Simulation summary

AsSb3SeTe5 in Cm by MACE-MPA-0+D3(BJ) (machine-learned potential) -> lowest zone-center optical phonon frequency (negative if imaginary) -55.01 cm⁻¹
brookite (titanium dioxide) by Buckingham (force field) -> V/N 10.6 Å3/atom [measured: volume = 10.72 Å³/atom (diffraction)]
cubic lanthanum aluminate, -2% biaxial strain in the (001) plane by PET-MAD-S 1.6 (machine-learned potential) (remark: without LO-TO splitting) -> highest optical phonon frequency at Γ 730 cm⁻¹
Ga1 In1 N2 in R3m, #160, +2.25% biaxial strain in the (0001) plane, other dimensions held by GLLB-SC -> calculated bandgap energy 0.72 eV [measured: In0.5Ga0.5N (alloy, wurtzite, P63mc): band gap = 1.75 eV (film, 295 K, optical absorption)]
Sn1 Te4 Ti1 in P-3m1, #164 by LDA -> DOS within ~0.2 eV of E_F 0.522 states/eV per atom
Al3 In3 N5 P1 in P3m1, #156 by PBE -> V/N 14.5 Å3/atom
cassiterite (tin dioxide), +0.75% uniaxial strain along [001] by PBE -> cell parameter a 4.819 Å, lattice constant c 3.267 Å, ρ_calc 6.598 g/cc, mean nearest-neighbour distance 2.090 Å, minimum first-shell distance around O 2.090 Å, longest O–X distance (X = first-shell neighbor) 2.098 Å [measured: unstrained SnO2 (P42/mnm): density = 7 g/cm³ (288 to 298 K); unstrained SnO2 (cassiterite, P42/mnm): a = 4.738, c = 3.187 Å]
B33 CuZr by r2SCAN -> formation energy from the elements -0.14 eV/atom